Calculated properties

Task: estimate the vdW-DF3-opt2 result for ErSi (space group Cmcm).
Answer: lattice parameter a 4.201 Å, b 10.368 Å and lattice parameter c 3.783 Å
Measurements on it find a = 4.195, b = 10.353, c = 3.779 Å (diffraction, on the paper's own axes).

Task: estimate the r2SCAN+D3 result for hexagonal InGaO3 (space group P63/mmc, #194).
Answer: lattice parameter a 3.313 Å and lattice parameter c 12.014 Å
When InGaO3 (P63/mmc) is measured, a = 3.31, c = 12.039 Å (database record of J. Inorg. Nucl. Chem. 30).

Q: What does rVV10 give for YbPO4 (space group I41/amd, #141)?
A: The lattice parameter a is 6.907 Å and the lattice parameter c is 6.083 Å.
Experiment gives it a = 6.816, c = 5.966 Å (tetragonal).

Q: What does revPBE+D3 give for ZrSe3 (space group P21/m, #11)?
A: The lattice parameter a is 5.296 Å, the b is 3.690 Å, the lattice parameter c is 9.171 Å and the lattice parameter β is 97.35 deg.
In experiments on it, a = 5.411, b = 3.749, c = 9.44 Å (on the paper's own axes).

Q: What does HSE06 give for ZrPd (space group Cmcm)?
A: The lattice parameter a is 3.324 Å, the b is 10.440 Å and the lattice parameter c is 4.352 Å.

Task: estimate the r2SCAN+rVV10 result for zircon-type YAsO4.
Answer: lattice parameter a 7.040 Å and lattice parameter c 6.289 Å
In experiments on it, a = 7.039, c = 6.272 Å (chernovite, single crystal).

Task: estimate the revPBE+D3 result for half-Heusler YPtSb.
Answer: lattice parameter a 6.505 Å
Measurements on it find a = 6.532 Å (powder).

Q: What does vdW-DF-cx give for Hf2SnC MAX phase (space group P63/mmc, #194)?
A: The lattice parameter a is 3.314 Å and the lattice parameter c is 14.327 Å.
In experiments on it, a = 3.32, c = 14.388 Å.

Q: What does rev-vdW-DF2 give for Pb3Bi(PO4)3 (space group Cc, #9)?
A: The lattice parameter a is 10.440 Å, the b is 14.731 Å, the lattice parameter c is 9.033 Å and the lattice parameter β is 125.21 deg.

Q: What does optB86b-vdW give for orthorhombic PrScO3?
A: The lattice parameter a is 5.808 Å, the b is 8.039 Å and the lattice parameter c is 5.608 Å.
Experimentally, PrScO3 (Pnma) has a = 5.78, b = 8.025, c = 5.608 Å (diffraction, on the paper's own axes).

Q: What does HSE06+D3 give for K2SO4 (space group Pnma)?
A: The lattice parameter a is 7.378 Å, the b is 5.686 Å and the lattice parameter c is 9.950 Å.
Experiment gives K2SO4 (Pnma) a = 7.478, b = 5.77, c = 10.071 Å (296 K, diffraction, on the paper's own axes).

Task: estimate the PBE result for rock-salt HfC (space group Fm-3m).
Answer: lattice parameter a 4.651 Å
In experiments on it, a = 4.646 Å (NaCl type).

Q: What does BLYP give for baghdadite (Ca3ZrSi2O9)?
A: The lattice parameter a is 7.467 Å, the b is 10.430 Å, the lattice parameter c is 10.576 Å and the lattice parameter β is 91.06 deg.

Q: What does LAK give for CrOCl (space group Pmmn)?
A: The lattice parameter a is 3.230 Å, the b is 3.892 Å and the lattice parameter c is 7.755 Å.
As measured, it has a = 3.179 Å (on the paper's own axes).

Task: estimate the vdW-DF3-opt2 result for B2 IrAl.
Answer: lattice parameter a 3.001 Å
In the lab, IrAl (Pm-3m) shows a = 2.977 Å (B2).

Q: What does optB86b-vdW give for tetragonal LiYF4?
A: The lattice parameter a is 5.178 Å and the lattice parameter c is 10.756 Å.
As measured, it has a = 5.17, c = 10.74 Å (single crystal).

Task: estimate the r2SCAN+D3 result for skutterudite EuOs4Sb12.
Answer: lattice parameter a 9.324 Å
As measured, EuOs4Sb12 (Im-3) has a = 9.319 Å (filled skutterudite).

Task: estimate the PBEsol result for herzenbergite (SnS).
Answer: lattice parameter a 11.074 Å, b 3.980 Å and lattice parameter c 4.250 Å
In experiments on it, a = 11.188, b = 3.977, c = 4.318 Å (295 K, powder XRD, on the paper's own axes).

Q: What does r2SCAN+rVV10 give for LiBH4 (space group Pnma, #62)?
A: The lattice parameter a is 6.996 Å, the b is 4.343 Å and the lattice parameter c is 6.560 Å.

Q: What does PBE+D3 give for spinel MnFe2O4 (space group Fd-3m, #227) (remark: D3 may have made this false)?
A: The lattice parameter a is 8.393 Å.
As measured, it has a = 8.499 Å (jacobsite, spinel, 298 K, X-ray diffraction).

Q: What does vdW-DF-cx give for Ca4LaO(BO3)3 (space group Cm, #8)?
A: The lattice parameter a is 8.122 Å, the b is 16.017 Å, the lattice parameter c is 3.614 Å and the lattice parameter β is 101.35 deg.
In experiments on it, a = 8.168, b = 16.081, c = 3.63 Å (X-ray diffraction, on the paper's own axes).

Task: estimate the BEEF-vdW result for cubic Laves phase GdAl2.
Answer: lattice parameter a 7.917 Å
Experiment gives it a = 7.9 Å (Cu2Mg type).

Q: What does revPBE give for Cu2O(SO4) (space group C2/m, #12)?
A: The lattice parameter a is 9.703 Å, the b is 6.522 Å, the lattice parameter c is 8.167 Å and the lattice parameter β is 125.22 deg.
Measurements on Cu2O(SO4) (C2/m) find a = 9.37, b = 6.319, c = 7.639 Å (on the paper's own axes).

Q: What does r²SCAN give for MoF5 (space group C2/m, #12)?
A: The lattice parameter a is 9.593 Å, the b is 14.275 Å, the lattice parameter c is 5.151 Å and the lattice parameter β is 96.53 deg.
In the lab, it shows a = 9.472, b = 14.12, c = 5.086 Å (single crystal, 100 K, single-crystal XRD, on the paper's own axes).

Task: estimate the PBE result for Nb3Br8 (space group R-3m, #166).
Answer: lattice parameter a 7.161 Å and lattice parameter c 43.622 Å
In the lab, it shows a = 7.08, c = 38.975 Å (diffraction).

Q: What does RPBE give for Nowotny–Juza LiZnP?
A: The lattice parameter a is 5.814 Å.
Experimentally, it has a = 5.76 Å.

Task: estimate the r2SCAN+D3 result for CdSb-type ZnSb.
Answer: lattice parameter a 6.172 Å, b 7.676 Å and lattice parameter c 8.075 Å
In experiments on it, a = 6.205, b = 7.746, c = 8.103 Å (orthorhombic ZnSb, 300 K, powder XRD, on the paper's own axes).

Task: estimate the HSE06 result for SnP2S6 (space group R3, #146).
Answer: lattice parameter a 6.071 Å and lattice parameter c 22.073 Å
When it is measured, a = 5.999, c = 19.424 Å (layered rhombohedral R3, hexagonal setting).

Q: What does PBE+D3 give for Bi2O2Se (space group I4/mmm, #139)?
A: The lattice parameter a is 3.890 Å and the lattice parameter c is 12.195 Å.
Experimentally, it has a = 3.88, c = 12.16 Å (tetragonal layered).

Task: estimate the revPBE+D3 result for ZnSeO3 (space group Pbca).
Answer: lattice parameter a 6.249 Å, b 12.133 Å and lattice parameter c 7.108 Å
In the lab, it shows a = 6.225, b = 11.976, c = 7.188 Å (diffraction, on the paper's own axes).

Q: What does PBEsol give for 1T-ZrSe2 (space group P-3m1, #164)?
A: The lattice parameter a is 3.729 Å and the lattice parameter c is 6.139 Å.
Measurements on it find a = 3.798, c = 6.192 Å (hexagonal).

Task: estimate the BLYP result for CsCuZrS3 (space group Cmcm).
Answer: lattice parameter a 3.890 Å, b 16.023 Å and lattice parameter c 10.082 Å
Experimentally, CsCuZrS3 (Cmcm) has a = 3.781 Å (single crystal, 293 K, single-crystal X-ray diffraction, on the paper's own axes).